tetragonal SrSnO3 [I4/mcm] by PET-OMAD-S (machine-learned potential) -> atomic volume 13.2 Å³/atom; vs experiment: SrSnO3 (Pnma): volume 13.07 Å³/atom (diffraction)